With DFT-LDA, we obtain for CaCu2GeSe4(100) (space group #121) (film 9.1 angstroms in thickness) a conduction band minimum below the vacuum level of 3.93 eV. Calculations on substitutional arsenic on the nitrogen site (site 2 of 2) in calcium silicon nitride (space group #33) (1-in-16 replacement) with HSE06 hybrid DFT (remark: doubtful: it includes the strain energy of another functional's geometry) yield an energy of substitution of 2.95 eV. Calculations on BaMgGe(110) (space group #198) (film 5.1 angstroms in thickness) with HSE06 hybrid DFT yield an ionization energy of 2.69 eV. With PBEsol+SOC, we obtain for ErFe2B2 (space group #139) a D(E) averaged from about 0.2 eV below to about 0.2 eV above E_F of 1.692 states/eV per atom, a max. atomic spin moment m_s of 2.461 μB and a maximum on-site orbital magnetic moment (absolute value) of 3.672 μB. Calculations on ordered Cs0.5Rb1.5GeCl3Br (space group #38) with GAM yield a ΔE_mix vs. I4mm Cs2GeCl3Br and I4mm Rb2GeCl3Br of -0.966 meV per atom. Calculations on monoclinic aluminum niobate (space group #12) with rVV10 yield a calculated lowest direct bandgap of 3.966 eV. Calculations on substitutional nickel on the germanium site in Mg3CuAl3Ge2 (space group #157) (1-in-6 replacement) with optB86b-vdW yield a D(E) averaged from about 0.4 eV below to about 0.4 eV above E_F of 0.279 states/eV per atom. Calculations on substitutional gallium on the cadmium site (site 1 of 3) in Cd3HgZn2S6 (space group #156) (1-in-12 replacement) with r2SCAN meta-GGA yield a length of lattice vector a of 4.026 Å, a c lattice constant of 19.99 Å, an average of the 4 shortest interatomic distances from the doping site of 2.339 Å and a relative variation of the volume per atom of -0.343 %. With r2SCAN meta-GGA, we obtain for substitutional zinc on the gallium site in Ga2Se2Te (space group #109) (1-in-16 replacement) (remark: doubtful: the moment doesn't fit the electron count, so bands are partly filled on this k-mesh) a net spin magnetization integrated over the cell of 0.532 μB and a max. atomic spin moment m_s of 0.157 μB. Calculations on ordered Sn0.5Ge0.5In2Te4 (space group #10) with r²SCAN+rVV10 yield a crystal density of 6.418 g/cm^3, a mean NN distance of 2.924 Å, a length of lattice vector a of 7.387 Å, a lattice parameter b of 4.297 Å, a c lattice constant of 13.85 Å and a conventional unit-cell parameter β of 100.4 deg. With HSE12s, we obtain for the (10-10) surface of LuRhSn (space group P-62m) (19.5 Å film) a D(E) averaged from about 0.2 eV below to about 0.2 eV above E_F of 0.494 states/eV per atom. With r2SCAN meta-GGA, we obtain for Ca5Ag4Zn(101) (space group #123) (film 7.2 angstroms in thickness) a work function φ of 3.18 eV. Calculations on La8Pd2Se2SO3 (space group C2/m) with MACE-MPA-0 (machine-learned potential) yield a Voigt–Reuss–Hill shear modulus of 26.67 GPa, a Young's modulus E in the Hill approximation of 71.17 GPa, a highest zone-center phonon frequency of the computed cell of 261.3 cm-1, a ΔE_mix vs. P2/m La4PdSeS2 and P2/m La4PdSeO2 of 24.12 meV per atom, a polycrystalline Poisson's ratio ν (Hill average) of 0.334 and a polycrystalline longitudinal sound velocity of 3.927 km/s. With DFT-LDA, we obtain for TiRuRhZn(110) (space group #216) (film 8.5 angstroms in thickness) a D(E) averaged from about 0.2 eV below to about 0.2 eV above E_F of 0.627 states/eV per atom. Calculations on AlNbC2(11-20) (space group #166) (film 9.3 angstroms in thickness) with HISS (remark: doubtful: it includes the strain energy of another functional's geometry) yield a surface formation energy of 2.98 J/m². Calculations on SrCuSeF(100) (space group #129) (film 8.0 angstroms in thickness) with HSE06 hybrid DFT yield a calculated energy band gap of 2.29 eV. Measurements on SrCuSeF (P4/nmm) find a band gap of 2.8 eV (film, UV-vis-NIR optical transmission).